Simulation summary

[PET-OMat-S (machine-learned potential)] hexagonal Pd3CuCo12 (No. 187): V/N = 11.9 Å³ per atom
[PET-OMat-S (machine-learned potential)] tetragonal Mn2PrGe2 (No. 139): V/N = 17.9 Å³ per atom
[DFT (r2SCAN)] tetragonal RhTa2Zr2 (No. 139): V/N = 18.7 Å³ per atom
[DFT (r2SCAN)] RhPt4 (I4/m): V/N = 15.0 Å³ per atom
[r²SCAN+D3(BJ)-ATM] scheelite-type ScVO4 (I41/a): V/N = 10.3 Å³ per atom; vs experiment: ScVO4 (I41/amd): volume = 11.72 Å³/atom (diffraction)
[hybrid DFT (HSE06)] rhombohedral ZrAg3NaSeS3 (No. 160): V/N = 26.4 Å³ per atom
[r²SCAN+rVV10] AuSn (Pnma): V/N = 21.6 Å³ per atom; vs experiment: AuSn (P63/mmc): volume = 22.35 Å³/atom (diffraction)
[hybrid DFT (HSE06)] monoclinic Al5NAs4 (No. 8): V/N = 19.7 Å³ per atom
[rVV10] monoclinic ZrHf4S4Se6 (No. 8): V/N = 24.7 Å³ per atom
[PET-OMat-S (machine-learned potential)] orthorhombic CoHfSi3 (No. 65): V/N = 14.8 Å³ per atom
[r²SCAN+D3(BJ)] PtSeS (P3m1): V/N = 19.6 Å³ per atom
[DFT (PBEsol)] monoclinic Al4Sc4GaYN10 (No. 5): V/N = 10.2 Å³ per atom
[DFT (PBEsol)] monoclinic Ga6PSb3As2 (No. 5): V/N = 25.0 Å³ per atom
[HISS] cubic Sn4PdNi7Hf4 (No. 215): V/N = 15.3 Å³ per atom
[DFT (PBEsol)] Zn4HgSeTe4 (P1): V/N = 27.9 Å³ per atom
[PET-MAD-S 1.6+D3(BJ) (machine-learned potential)] MgCd3S2Te2 (Cm): V/N = 28.7 Å³ per atom
[DFT (PBEsol)] lapieite (NiCuSbS3): V/N = 17.8 Å³ per atom
[r²SCAN+rVV10] triclinic SnGe3O4 (No. 1): V/N = 16.3 Å³ per atom
[DFT (r2SCAN)] tetragonal Pd2La2Ca (No. 127): V/N = 27.1 Å³ per atom
[DFT (r2SCAN)] orthorhombic Li6Co4Ti5Hf (No. 38): V/N = 14.9 Å³ per atom
[DFT (r2SCAN)] monoclinic Zn2Ca3Si4 (No. 12): V/N = 20.9 Å³ per atom
[DFT (PBEsol)] rhombohedral BiTl4Na4Cs4Sb3 (No. 160): V/N = 38.3 Å³ per atom
[DFT (PBEsol)] ZrNi5Al4 (P4/mmm): V/N = 12.5 Å³ per atom
[DFT (r2SCAN)] orthorhombic AgZnCsS2 (No. 67): V/N = 26.6 Å³ per atom